When Mn6IrNiN2 [P4/mmm] (at 5 GPa) is calculated with r²SCAN, the volume is 10 Å³/atom.
We ran LAK on AlGaN2 [R3m] and found that its volume is 11 Å³/atom.
When NaBr [P63/mmc] (started as P-62m) is calculated with r²SCAN, the volume is 27 Å³/atom. Experiment gives NaBr (Fm-3m) a volume of 26.65 Å³/atom (305 K, diffraction).
We ran MACE-MPA-0 (machine-learned potential) on SrAl2HfO6 [Imm2] (+0.8% biaxial strain in the (001) plane) and found that its volume is 11 Å³/atom.